Benchmark for TaSb2 (C2/m)

Bulk modulus
- calculated, DFT (r2SCAN): 109 GPa
- calculated, DFT (PBEsol): 113.7 GPa
- calculated, PET-OMAD-S (machine-learned potential): 108.3 GPa
- calculated, r2SCAN+rVV10: 113 GPa
- lab: 131.2 GPa (monoclinic, third-order Birch-Murnaghan fit, high-pressure synchrotron XRD)

Band gap
- calculated, WC: 0.00 eV
- calculated, r2SCAN+rVV10: 0.00 eV
- calculated, DFT (r2SCAN): 0.00 eV
- calculated, optB86b-vdW: 0.00 eV
- calculated, DFT (PBE): 0.00 eV
- calculated, DFT (PBEsol): 0.00 eV
- calculated, DFT-LDA: 0.00 eV
- lab: 0 eV (a metal, no gap)